Li4SnSiP4 (space group Amm2); GGA-PBEsol; unit-cell parameter a: 10.36 Å; lattice parameter b: 3.225 Å; unit-cell edge length c: 10.79 Å; volumetric mass density: 2.750 g/cm^3; average nearest-neighbor distance: 2.397 Å
Na12Au2CuAgO8 (space group Amm2), (001) plane strained biaxially by -3%; GGA-PBE; unit-cell parameter a: 4.488 Å; lattice parameter b: 13.30 Å; unit-cell edge length c: 14.05 Å; volumetric mass density: 3.837 g/cm^3; average nearest-neighbor distance: 2.113 Å; minimum first-shell coordination distance d_min of O: 1.800 Å
NbPCl (space group P3m1); PBE+D3(BJ); unit-cell parameter a: 3.316 Å; unit-cell edge length c: 5.912 Å; volumetric mass density: 4.701 g/cm^3; average nearest-neighbor distance: 2.494 Å
NbWTi2O8 (space group Pm), (100) plane strained biaxially by +1.2%; GGA-PBEsol; unit-cell parameter a: 4.684 Å; lattice parameter b: 2.926 Å; unit-cell edge length c: 9.614 Å; volumetric mass density: 6.308 g/cm^3; average nearest-neighbor distance: 1.959 Å; minimum first-shell coordination distance d_min of O: 1.909 Å
Y3Pt2Ga9 (space group Immm), (100) plane strained biaxially by -0.5%; GGA-PBE; unit-cell parameter a: 4.232 Å; lattice parameter b: 10.05 Å; unit-cell edge length c: 12.27 Å; volumetric mass density: 8.174 g/cm^3; average nearest-neighbor distance: 2.694 Å; minimum first-shell coordination distance d_min of Pt: 2.550 Å
RuGe2 (space group Cmce), (001) plane strained biaxially by +2%; r²SCAN; unit-cell parameter a: 12.06 Å; lattice parameter b: 5.839 Å; unit-cell edge length c: 5.578 Å; volumetric mass density: 8.332 g/cm^3; average nearest-neighbor distance: 2.538 Å; minimum first-shell coordination distance d_min of Ge: 2.478 Å
LaYAl2O6 (space group P4/mmm); r²SCAN; unit-cell parameter a: 3.733 Å; unit-cell edge length c: 7.466 Å; volumetric mass density: 6.027 g/cm^3; average nearest-neighbor distance: 2.010 Å; minimum first-shell coordination distance d_min of Y: 2.601 Å; largest Y–ligand distance in the first coordination shell: 2.640 Å
CaMgFe4O8 (space group Pmn21); PBE+U; unit-cell parameter a: 10.75 Å; lattice parameter b: 5.182 Å; unit-cell edge length c: 5.972 Å
ZnGeTe2 (space group R-3m); GGA-PBEsol; unit-cell parameter a: 4.088 Å; unit-cell edge length c: 19.86 Å; volumetric mass density: 6.815 g/cm^3; average nearest-neighbor distance: 2.864 Å
CdZnTi2O6 (space group R3), (0001) plane strained biaxially by -0.5%; GGA-PBEsol; unit-cell parameter a: 5.135 Å; unit-cell edge length c: 14.29 Å; volumetric mass density: 5.640 g/cm^3; average nearest-neighbor distance: 1.923 Å; minimum first-shell coordination distance d_min of Zn: 2.031 Å; largest Zn–ligand distance in the first coordination shell: 2.234 Å
BaPbTi2O6 (space group Pm); GGA-PBEsol; unit-cell parameter a: 3.942 Å; lattice parameter b: 5.627 Å; unit-cell edge length c: 5.671 Å; volumetric mass density: 7.078 g/cm^3; average nearest-neighbor distance: 2.025 Å; ∠(a, c) of the conventional cell: 90.20 deg
ordered AlAs0.25Sb0.75 (space group Cmmm), under 2 GPa pressure; r²SCAN; unit-cell parameter a: 6.891 Å; lattice parameter b: 13.79 Å; unit-cell edge length c: 3.417 Å; volumetric mass density: 5.607 g/cm^3; average nearest-neighbor distance: 2.860 Å; minimum first-shell coordination distance d_min of Al: 2.727 Å
tetragonal HfO2, (001) plane strained biaxially by +2%; GGA-PBE; unit-cell parameter a: 3.675 Å; unit-cell edge length c: 5.204 Å; volumetric mass density: 9.948 g/cm^3; average nearest-neighbor distance: 2.094 Å; minimum first-shell coordination distance d_min of O: 2.094 Å; largest O–ligand distance in the first coordination shell: 2.094 Å [observed: unstrained HfO2 (tetragonal, P42/nmc): density = 10.01 g/cm³ (high-temperature phase)]
Ta2Co (space group I4/mcm), (001) plane strained biaxially by +1%; GGA-PBE; unit-cell parameter a: 6.187 Å; unit-cell edge length c: 4.937 Å; volumetric mass density: 14.79 g/cm^3; average nearest-neighbor distance: 2.576 Å; minimum first-shell coordination distance d_min of Co: 2.469 Å; largest Co–ligand distance in the first coordination shell: 2.630 Å [observed: unstrained Ta2Co (I4/mcm): a = 6.116, c = 4.969 Å (diffraction)]
CdZnSeTe (space group Pmm2), (001) plane strained biaxially by +1%; LDA; unit-cell parameter a: 4.239 Å; lattice parameter b: 4.288 Å; unit-cell edge length c: 5.925 Å; volumetric mass density: 5.925 g/cm^3; average nearest-neighbor distance: 2.533 Å; minimum first-shell coordination distance d_min of Se: 2.469 Å
In3GaTeSe3 (space group P3m1), uniaxial strain ∥ [0001]: -1%; PBE+D3(BJ); unit-cell parameter a: 4.051 Å; unit-cell edge length c: 16.57 Å; volumetric mass density: 5.491 g/cm^3; average nearest-neighbor distance: 2.653 Å; minimum first-shell coordination distance d_min of Ga: 2.616 Å; largest Ga–ligand distance in the first coordination shell: 2.672 Å